DFT results

Task: estimate the DFT (PBEsol) result for Ag2Ni3Sn2 (Cm) (-1.5% biaxial strain in the (010) plane).
Answer: density of states within about 0.2 eV of the Fermi level 0.600 states/eV per atom, energy relative to the unstrained cell 3.508 meV/atom and mean in-plane stress, positive in tension -2.363 GPa

Q: What does HSE06@PBE give for barium bismuth tantalum oxide (Ba2BiTaO6) (Pmm2, orthorhombic) (biaxially strained by +3% in the (001) plane)?
A: The calculated band gap is 3.06 eV.
Measurements on Ba2BiTaO6 (R-3) find a band gap of 3.2 eV (film, 40 nm, optical absorption).

Q: What does r2SCAN meta-GGA give for magnesium mercury sulfide (MgHgS2) (R3m, rhombohedral)?
A: The mean electron mass is 0.14 m_e.

Q: What does PET-OMat-S+D3(BJ) (machine-learned potential) give for In8TeSSe6 (R3m) (remark: without LO-TO splitting)?
A: The top optical phonon is 256 cm-1.